First-principles data

GeSi2O6 (C2) by PBEsol → mean atomic volume 13.1 Å³ per atom
Y3Ni13B2 (P6/mmm) by TPSS → mean atomic volume 12.5 Å³ per atom
NaScRu2O6 (I-42m) by WC → mean atomic volume 10.9 Å³ per atom
hcp Zn (P63/mmc), -1% uniaxial strain along [0001] by PBE → mean atomic volume 15.2 Å³ per atom; vs experimental value: unstrained Zn (P63/mmc): volume = 15.21 Å³/atom (diffraction)